{"formula": "GeSi2 (11-20)", "sg": "P3m1, no. 156", "case": "7.9-Å-thick slab passivated with hydrogen", "xc": "DFT-LDA", "theoretical minimum direct energy gap [eV]": 1.153}
{"formula": "W2MoS6", "sg": "Cm, no. 8", "case": "2D slab, 3 ML", "xc": "HSE06@PBE", "theoretical minimum direct energy gap [eV]": 2.164}
{"formula": "MgSiN2", "case": "(110) film, about 10 Å thick (on the ordered crystal's own axes), with Ge for the outermost Mg", "xc": "HSE06@PBE", "theoretical minimum direct energy gap [eV]": 3.606}
{"formula": "Y3In2N5 (11-20)", "sg": "R-3m, no. 166", "case": "t_film = 6.9 Å", "xc": "r2SCAN meta-GGA", "theoretical minimum direct energy gap [eV]": 0.839}
{"formula": "lithium arsenide (110)", "sg": "Fm-3m, no. 225", "case": "t_film = 10.8 Å", "xc": "DFT (PBE)", "theoretical minimum direct energy gap [eV]": 0.985}
{"formula": "GaAlAsSb", "sg": "P3m1", "case": "(11-20) surface, 4.2 Å film", "xc": "DFT (PBE)", "theoretical minimum direct energy gap [eV]": 1.625}
{"formula": "hexagonal-diamond Ge", "sg": "P63/mmc", "case": "(0001) surface, 10.0 Å film, hydrogen-capped", "xc": "HSE06 hybrid DFT", "theoretical minimum direct energy gap [eV]": 0.757}
{"formula": "gallium(III) phosphide", "case": "(110) slab, approx. thickness 10 Å, As instead of the outermost P", "xc": "PBE0@PBE", "theoretical minimum direct energy gap [eV]": 2.891}
{"formula": "R-niobium(V) oxide", "experimental value": "Nb2O5 (orthorhombic, Pbam): band gap = 3.5 eV", "xc": "HSE06@PBE", "theoretical minimum direct energy gap [eV]": 4.895}
{"formula": "hexagonal cadmium telluride", "experimental value": "CdTe (P63mc): band gap = 1.47 eV (film, UV-Vis absorption)", "xc": "HSE06 hybrid DFT", "theoretical minimum direct energy gap [eV]": 1.466}
{"formula": "InAlAs2", "sg": "P3m1", "case": "(11-20) surface, 10.4 Å film", "xc": "r2SCAN meta-GGA", "theoretical minimum direct energy gap [eV]": 1.623}
{"formula": "HfSiC2", "sg": "P3m1, no. 156", "xc": "DFT (PBEsol)", "theoretical minimum direct energy gap [eV]": 1.265}
{"formula": "ordered Ga0.75Al0.25As0.5P0.5", "sg": "Cm, no. 8", "xc": "r2SCAN meta-GGA", "theoretical minimum direct energy gap [eV]": 1.671}
{"formula": "Pb4SnSe5 (100)", "sg": "I4/mmm, no. 139", "case": "t_film = 4.3 Å", "xc": "DFT (PBEsol)", "theoretical minimum direct energy gap [eV]": 1.347}
{"formula": "YAl2N3", "sg": "Cmc21, no. 36", "xc": "HSE06@PBE", "theoretical minimum direct energy gap [eV]": 3.762}
{"formula": "double perovskite Cs2AgInF6", "sg": "Fm-3m", "case": "(110) surface, 9.6 Å film", "xc": "HSE06@PBE", "theoretical minimum direct energy gap [eV]": 4.217}
{"formula": "zinc-blende aluminum arsenide", "experimental value": "smallest direct gap = 3.03 eV (zinc blende, 300 K)", "xc": "HSE06@PBE", "theoretical minimum direct energy gap [eV]": 2.773}
{"formula": "K4ZnAs2", "sg": "R-3m", "case": "(11-20) surface, 8.5 Å film", "xc": "PBE0@PBE", "theoretical minimum direct energy gap [eV]": 1.480}
{"formula": "ordered Ge0.5Si0.5O2 (001)", "sg": "P21, no. 4", "case": "t_film = 7.0 Å", "xc": "HSE06@PBE", "theoretical minimum direct energy gap [eV]": 4.889}
{"formula": "LiNbO2", "sg": "P63/mmc", "case": "(11-20) surface, 5.7 Å film", "xc": "DFT (PBE)", "remark": "doubtful: the gap is so narrow that the bands may be crossed or inverted", "theoretical minimum direct energy gap [eV]": 0.107}
{"formula": "SnSb2Te4", "sg": "R-3m, no. 166", "case": "2D slab, 2 ML", "xc": "HSEsol", "theoretical minimum direct energy gap [eV]": 0.517}
{"formula": "wurtzite zinc telluride (11-20)", "sg": "P63mc, no. 186", "case": "t_film = 6.4 Å", "experimental value": "ZnTe (P63mc): optical gap = 3.13 eV (nanostructure, 1.5 nm, (11-20) face, UV-Vis absorption)", "xc": "HSE06@PBE", "theoretical minimum direct energy gap [eV]": 3.077}
{"formula": "GeSiCSn (11-20)", "sg": "R3m, no. 160", "case": "t_film = 7.5 Å", "xc": "DFT (PBE)", "theoretical minimum direct energy gap [eV]": 0.291}
{"formula": "InGaPAs", "sg": "P3m1", "xc": "GLLB-SC", "theoretical minimum direct energy gap [eV]": 0.554}